Calculations on KLiSnN2 [P-4m2] (+0.5% biaxial strain in the (100) plane) with DFT-PBEsol yield a volume of 17 Å³ per atom.
Calculations on Zr2TaNbN4 [P-6m2] (biaxial ε∥ = -0.75%, (11-20) plane) with DFT-PBE yield a volume of 11 Å³ per atom.
With MACE-MPA-0+D3(BJ) (machine-learned potential), we obtain for HfZrTi2O8 [Pm] (-2% [001] uniaxial strain) a volume of 19 Å³ per atom.
With DFT (LDA), we obtain for KMgSb [P4/nmm] a volume of 30 Å³ per atom. Experimentally, it has a volume of 31.65 Å³/atom (diffraction).